DFT results

Task: estimate the DFT (PBEsol) result for Mg4InGaSb2N8 in #6.
Answer: lowest zone-center optical phonon frequency (negative if imaginary) 92.10 cm-1

Q: What does optB88-vdW give for rock-salt InSe in Fm-3m?
A: The near-Fermi-level density of states (DOS, window half-width ≈ 0.2 eV) is 0.538 states/eV per atom and the ⟨vF⟩ is 7.807 10⁵ m/s.

Task: estimate the hybrid DFT (HSE06) result for WRh2 in Immm.
Answer: isotropic aggregate VS 3.093 km s⁻¹ and Debye temperature ΘD from the average sound velocity 425.2 K

Q: What does BEEF-vdW give for TaNO in #109 (-1.5% biaxial strain in the (001) plane)?
A: The volume is 13 A^3/atom.
In experiments on unstrained TaNO (P21/c), the volume is 10.76 Å³/atom (diffraction).

Q: What does TPSSh give for lanthanum gadolinium aluminum telluride (La2GdAl3Te6) in #1 (remark: doubtful: it includes the strain energy of another functional's geometry)?
A: The mixing energy relative to LaAlTe2 and GdAlTe2 in the Pm structure is 3.547 meV/atom.

Q: What does hybrid DFT (HSE06) give for tin disulfide in #61 (on the lattice of ZrS2)?
A: The theoretical Eg (direct) is 0.700 eV.
Experimentally, unstrained SnS2 (CdI2 type, P-3m1) has a smallest direct gap of 2.88 eV (single crystal, forbidden direct transitions, optical absorption).

Task: estimate the DFT (PBEsol) result for PbSnSSe in P2/m (-0.8% biaxial strain in the (010) plane).
Answer: theoretical band gap 0.0 eV

Q: What does DFT (PBEsol) give for silver indium telluride in #121 (remark: doubtful)?
A: The mean high-frequency relative permittivity is 9.716 and the static refractive index n(0) averaged over directions is 3.117.
In experiments on AgInTe2 (I-42d), the electronic permittivity is 6.48 (300 K, E perpendicular to [111]). In experiments on AgInTe2 (chalcopyrite, I-42d), the refractive index is 3.4.

Q: What does DFT (LDA) give for VFe2 in Immm (remark: doubtful)?
A: The near-Fermi-level density of states (DOS, window half-width ≈ 0.2 eV) is 0.726 states/eV per atom, the ⟨vF⟩ is 3.350 10⁵ m/s, the spin polarization P close to the Fermi level is 9.07 % and the maximum site-projected spin moment is 1.991 Bohr magnetons.

Q: What does r2SCAN+rVV10 give for scandium cobalt nickel boride (ScCoNi2B2) in #66?
A: The formation energy from the elements is -0.5 eV atom⁻¹.

Q: What does DFT (PBEsol) give for the Ti-Zr-Rh compound Ti4ZrRh in #123?
A: The room-temperature resistivity is 41 micro-ohm cm.

Q: What does hybrid DFT (HSE06) give for zirconium tantalum aluminum carbide (Zr3Ta2AlC2) in #156?
A: The theoretical band gap is 0.0 eV.

Task: estimate the AM05 result for CGe2Si7 in #160 (remark: doubtful: it includes the strain energy of another functional's geometry).
Answer: formation energy from the elements 0.3 eV atom⁻¹

Q: What does DFT (PBEsol) give for LaMn2Ge2N in #65?
A: The longest La–neighbour distance in the first coordination sphere is 3.406 angstrom.

Task: estimate the DFT (r2SCAN) result for the Ca-Y-Pt compound CaYPt2 in #38.
Answer: volume 22 A^3/atom

Q: What does hybrid DFT (HSE06) give for CaSnAs2O8 in #12?
A: The volume is 14 A^3/atom.

Task: estimate the PET-OMat-S (machine-learned potential) result for silver copper indium sulfide (AgCuIn2S4) in #121.
Answer: lowest zone-center optical phonon frequency (negative if imaginary) 38.42 cm-1, lattice thermal conductivity at 300 K, averaged over x, y and z 2.047 W/m·K, basal-plane (⊥ c) lattice thermal conductivity at T = 300 K 2.178 W/m·K, lattice thermal conductivity κL along c at 300 K 1.784 W/m·K and average lattice thermal conductivity of the isotopically pure crystal at 300 K 2.053 W/m·K

Q: What does DFT (r2SCAN) give for NiPdGaAl in F-43m?
A: The near-Fermi-level density of states (DOS, window half-width ≈ 0.2 eV) is 0.362 states/eV per atom, the ⟨vF⟩ is 8.723 10⁵ m/s, the intraband plasma frequency ωp (isotropic average) is 7.668 eV and the direction-averaged ρλ is 7.676 10⁻¹⁶ Ω m².

Task: estimate the DD-RSH-CAM result for Rb5Li3O4 in P-43m.
Answer: theoretical band gap 4.2 eV

Task: estimate the hybrid DFT (HSE06) result for Mn2IrB2 in Cmmm (remark: without LO-TO splitting).
Answer: highest optical phonon frequency at Γ 758 cm-1

Q: What does BLYP give for the Ni-Pd compound Ni3Pd in #139?
A: The total magnetic moment per atom is 0.6 μB/atom.
When Ni0.75Pd0.25 (alloy, Fm-3m) is measured, the saturation moment per atom is 0.59 μB.

Q: What does hybrid DFT (HSE06) give for ferroelectric lithium tantalate?
A: The theoretical band gap is 5.4 eV.
Measurements on it find a band gap of 4.64 eV (optical absorption edge).

Task: estimate the DFT (r2SCAN) result for Cd3Hg3Se5Te in #156 (-0.5% biaxial strain in the (10-10) plane) (remark: without LO-TO splitting).
Answer: highest optical phonon frequency at Γ 188 cm-1

Q: What does DD-PBE0 give for LiZn2GaO4 in I-42m?
A: The theoretical Eg (direct) is 4.244 eV.